Computed values

According to HSE06, ordered Ge0.5Si0.5O2 (Cmmm, orthorhombic) has a calculated direct gap E_g^dir of 5.39 eV, a calculated band gap in the presence of spin-orbit coupling of 5.39 eV, a density of 5.37 g/cm3 and a decomposition energy (negative if stable) of 113 meV atom⁻¹.

At the HSE06 level, MoO3 (P6_3, hexagonal) (wavelength: 193) shows an index of refraction at λ = 193 nm (HSE06) of 1.84 and a birefringence at 193 nm from the HSE06 band structure of 0.080.

At the HSE06 level, Cs2LiScF6 (Fm-3m, cubic) shows a calculated band gap of 9.14 eV.

According to HSE06, BaSrBiI (R3m, rhombohedral) has a calculated direct gap E_g^dir of 1.67 eV.

According to r2SCAN+U, La2NiIrO6 (P2_1/c, monoclinic) has an E_f of -2.49 eV/atom.

At the HSE06 level, BeO (Pnma) shows a calculated band gap of 9.09 eV. In experiments on BeO (wurtzite, P63mc), the band gap is 10.6 eV.

At the HSE06 with spin-orbit coupling where it matters, averaged at 300 K level, Tl2O (P-3m1, trigonal) shows a ⟨m_h*⟩ (HSE06) of 0.25 mₑ.

At the r2SCAN0 level, Rb2PtF6 (P-3m1) shows a calculated band gap of 6.28 eV.

According to r2SCAN, a BaCuScS3(130) slab (Cmcm, orthorhombic) has an ionization energy of 4.03 eV.

According to r2SCAN+rVV10, a Sc2Cd2O(211) slab (Fd-3m, cubic) has a work function φ of 3.21 eV.

According to r2SCAN, Ga2TeSeCl2 (P2_1, monoclinic) has a V/N of 28.4 Å^3/atom.

According to r2SCAN, Mo2O3(PO4)2 (Fmm2, orthorhombic) has a V/N of 13.7 Å^3/atom. In the lab, Mo2O3(PO4)2 (Pnma) shows a volume of 13.79 Å³/atom (diffraction).

According to r2SCAN, YOF (P2/c, monoclinic) has a calculated band gap of 5.61 eV. Experiment gives YOF (R-3m) a band gap of 7.2 eV (powder).

At the r2SCAN+rVV10 level, NaAlSi5 (Cmc2_1, orthorhombic) shows a net magnetic moment μ of 0.00 Bohr magnetons per atom.

According to r2SCAN, K2SnSi3O9·H2O (P2_1/c, monoclinic) has an E_f of -2.40 eV/atom.

At the HSE06+D3 level, KAg2As (I4_1/amd, tetragonal) shows a net magnetic moment μ of 0.00 Bohr magnetons per atom.

According to derived from AMSET without the carriers' screening of phonons (r2SCAN's bands fitted to HSE06's, with spin-orbit coupling), and from the phonons' Boltzmann equation (r2SCAN+rVV10), Bi2In4S9 (P2_1/m, monoclinic) has a peak n-type ZT at 900 K with the lattice thermal conductivity scaled from 300 K of 0.48.

At the r2SCAN level, CaSe (P6_3/mmc, hexagonal) shows a shear modulus of elasticity of 34 GPa and a Young's modulus (Y) of 83 GPa.

At the r2SCAN level, Rb4K4Pt (I4/m) shows a V/N of 68.2 Å^3/atom.

At the r2SCAN level, Hf3O (P-31m, trigonal) shows a phonon-limited resistivity at 300 K along the most conductive direction (r2SCAN) of 27.97 micro-ohm cm, a maximum-to-minimum directional resistivity ratio from the r²SCAN functional of 3.33, a Ziman resistivity ρ_e-ph at T = 77 K (r²SCAN) of 8.62 micro-ohm cm, a r2SCAN relative temperature coefficient of the electron-phonon resistivity, d(ln ρ)/dT, at 300 K of 0.365 % per K, a τ_Drude (300 K, r2SCAN) of 9.8 fs and an unscreened plasma frequency ω_p from the r²SCAN functional of 3.09 eV.

According to Boltzmann equation in r2SCAN, Mg2ZnF6 (P4_2/mnm, tetragonal) (temperature: 300) has a directionally averaged lattice contribution to the thermal conductivity at 300 K (DFT, r2SCAN) of 9.5 W/mK, a r2SCAN BTE phonon thermal conductivity κ_ph in the direction of poorest heat conduction at 300 K of 8.97 W/mK, a lattice thermal conductivity anisotropy ratio κ_max/κ_min at 300 K (BTE, r2SCAN) of 1.18, an average phonon broadening relative to mode frequency at 300 K from the BTE with the r2SCAN functional of 1.80 % and an off-diagonal share of the lattice thermal conductivity at 300 K from r2SCAN Boltzmann transport of 7.00 %.

At the r2SCAN level, a La3VO7(131) slab (Cm, monoclinic) (remark: may be polar) shows a specific surface energy of 0.83 J/m^2.

At the r2SCAN level, LiCaSb (Pnma, orthorhombic) shows a net magnetic moment μ of 0.00 Bohr magnetons per atom.

According to r2SCAN, an Ag2CdGeO4(001) slab (I-4, tetragonal) has a specific surface energy of 0.58 J/m^2.

At the HSE06 level, CsRb5BaSi8O20 (Pm, monoclinic) shows a calculated band gap of 5.78 eV.

At the Boltzmann transport at a constant relaxation time (r2SCAN's bands fitted to HSE06's, with spin-orbit coupling) level, CaPbSnTe3 (I4mm, tetragonal) (temperature: 600, bands: hse06, doping: 19) shows a Seebeck coefficient at 600 K and an electron concentration of 10¹⁹ cm⁻³ in the constant relaxation time approximation of -280 μV/K, a m*_cond (10¹⁹ electrons/cm³, 600 K) of 0.17 mₑ, a Fermi surface complexity factor at an electron concentration of 10¹⁹ cm⁻³ and 600 K of 4.2, a (S²σ)_max for electron doping (CRTA, τ = 10 fs, T = 600 K) of 20.7 μW/(cm K²), a (S²σ)_max for electron doping along the highest-PF axis (CRTA, τ = 10 fs, T = 600 K) of 29.2 μW/(cm K²) and a peak σS² along the most favorable axis relative to σS² along the least favorable axis at equal n-type doping (600 K) of 7.4.

According to r2SCAN, CaEuB12O8N8 (C2, monoclinic) (temperature: 300) has a 4ph scattering rate Γ_4ph normalised by the total rate for heat-carrying modes at 300 K (BTE with r2SCAN force constants) of 14.4 % and a MFP below which phonons contribute 50% of κ_lat at 300 K (r²SCAN, BTE) of 10.2 nm.

According to r2SCAN+rVV10, Ta2OsIrSnSb (R3m) has an E_f of -0.47 eV/atom.

At the r2SCANh level, ordered Ge0.75Si0.25 (P-4m2, tetragonal) (remark: without LO-TO splitting) shows an ω_max(Γ) of 410 1/cm.

According to r2SCAN, Be2GeCN4 (I-4, tetragonal) has a net magnetic moment μ of 0.00 Bohr magnetons per atom.

At the r2SCAN+U level, Tl2PbVO4 (P21/m) shows an incompressibility of 28 GPa.

At the r2SCAN level, Ga3Al4 (R-3m, rhombohedral) shows an E_f of 0.05 eV/atom.